DFT results

VMoC2 [R3m], on the lattice of TiMoC2 by DFT (PBEsol) -> resistivity ρ at 300 K 27.1 μΩ·cm
PbCd2ZnSe4 [Pm], +1.2% biaxial strain in the (001) plane by r2SCAN meta-GGA -> energy difference ΔE with respect to the unstrained lattice 1.316 meV per atom, average in-plane stress (tensile positive) 0.596 GPa
In2Ni [Fm-3m, #225] by HSE06 hybrid DFT -> highest Γ-point phonon frequency of the simulation cell 192.3 cm-1
HfO8PbSr4 [P2/m, #10] by HSE06 hybrid DFT -> ΔHf -2.63 eV/atom
Ca5Mg [P-6m2, #187] by r2SCAN+SOC -> V/N 40.1 A^3/atom
GeTi2 [I4/mcm, #140] by DFT-LDA -> V/N 15.3 A^3/atom
BaLaBS4 [C2/m] by DFT (PBEsol) -> V/N 23.5 A^3/atom
MoS4V [Pm, #6] by HSE06+D3(BJ) -> computed Eg 0.00 eV
MgCu2InGaS5 [Cm] by r2SCAN+D3(BJ) -> ΔHf -0.90 eV/atom
FeMnNb2 [Fm-3m, #225] by SCAN -> V/N 14.5 A^3/atom
Co2CuAl [I4/mmm] by HISS (remark: doubtful: the cell isn't fully relaxed) -> computed Eg 0.00 eV
CaCu5Si [P4/mmm, #123] by DFT (PBEsol) (remark: doubtful: the cell is unstable against strain in DFT) -> C11 169.3 GPa, C12 44.26 GPa, C13 86.87 GPa, C33 86.21 GPa, C44 -32.37 GPa
CuNbO3 [C2/m], +2% biaxial strain in the (001) plane by DFT (PBEsol) -> energy difference ΔE with respect to the unstrained lattice 3.105 meV per atom, average in-plane stress (tensile positive) 1.829 GPa
ordered Sn0.25Ge0.75S2 [C2/m, #12] by r2SCAN+D3(BJ) (remark: without LO-TO splitting) -> highest phonon wavenumber at q = 0 (without LO–TO splitting) 403 cm-1
Al3Ga3InP4Sb3 [Cm, #8] by r2SCAN meta-GGA -> electron effective mass m* 0.36 m0
CRhV2 [R-3m, #166] by r2SCAN+SOC -> ΔHf -0.57 eV/atom
ordered HgSe0.6Te0.4 [R3m, #160] by PET-OMAD-S (machine-learned potential) -> ΔHf -0.16 eV/atom
ordered CaSe0.8Te0.2 [I4/m, #87] by r2SCAN meta-GGA (remark: doubtful) -> electron effective mass m* 0.39 m0
HfScCu [P4/nmm] by HSE06 hybrid DFT -> computed Eg 0.00 eV
AlAuTa2 [I4/mmm, #139] by r2SCAN meta-GGA -> unit-cell parameter a 3.912 Å, c 8.764 Å, ρ 14.50 g/cm3, average nearest-neighbor distance ⟨dNN⟩ 2.767 Å
AlMg2Zr2 [I4/mmm, #139] by r2SCAN meta-GGA -> ΔHf -0.22 eV/atom
CdHgMg2Te5Zn [Cm, #8] by HSE06 hybrid DFT -> computed Eg 1.91 eV
pyrite-type GeN2 by PET-OMAD-S (machine-learned potential) -> ΔHf 0.02 eV/atom
hexagonal potassium antimonide by DFT (PBEsol) -> V/N 41.9 A^3/atom [observed: volume = 42.02 Å³/atom (diffraction)]